Simulation summary

copper peroxide (Fd-3m), +1% isotropic strain within the (001) plane by SevenNet-l3i5 (machine-learned potential) -> energy relative to the unstrained cell 0.354 meV/atom, mean in-plane stress, positive in tension 0.504 GPa
ordered Ge0.375Si0.625 (C2/c) by PW91 (remark: doubtful) -> mean electron mass 0.27 m_e
NiAgSn2Al2 intermetallic (P-6m2) by PBE -> energy of formation 0.1 eV/atom
Bi2Sb2Te3Se3, two-dimensional crystal, in-plane strain: +1.6%, biaxial by PBE -> mean distance to the nearest neighbour 2.907 Å, height between the outermost atoms 7.553 Å, shortest distance from Sb to its first shell of neighbours 2.693 Å, longest distance from Sb to its first shell of neighbours 3.424 Å
WSSe (P-3m1), +1.2% isotropic strain within the (0001) plane by PET-OMat-S+D3(BJ) (machine-learned potential) -> energy relative to the unstrained cell 4.123 meV/atom, mean in-plane stress, positive in tension 2.895 GPa
lutetium (P6_3/mmc) by PBEsol -> density of states within about 0.2 eV of the Fermi level 1.734 states/eV per atom, mean Fermi velocity 2.902 10⁵ m/s
tantalum tungsten selenide (TaWSe4) (P-6m2), +1.5% strain along [11-20], no Poisson relaxation by rev-vdW-DF2 -> density of states within about 0.2 eV of the Fermi level 0.420 states/eV per atom
B4 magnesium oxide, at a pressure of 6 GPa by PW91 -> volume 11 Å³/atom; vs observed: MgO (Fm-3m) at ambient pressure: volume 9.34 Å³/atom (diffraction)
sinoite (disilicon dinitride oxide), -3% (001) biaxial strain, out-of-plane dimension fixed by LDA -> mean distance to the nearest neighbour 1.650 Å, shortest distance from N to its first shell of neighbours 1.706 Å, longest distance from N to its first shell of neighbours 1.709 Å
titanium vanadium niobium oxide (TiV2NbO8) (C2/m) by PET-OMat-S (machine-learned potential) -> volume 11 Å³/atom
ordered PbS0.2Te0.8 (I4/mmm), -1.5% isotropic strain within the (001) plane by PBE -> calculated smallest direct gap 0.384 eV
rubidium silver oxide (RbAgO) (I4/mmm), -1.5% (001) biaxial strain, out-of-plane dimension fixed by PBEsol -> energy relative to the unstrained cell 2.751 meV/atom, mean in-plane stress, positive in tension -1.168 GPa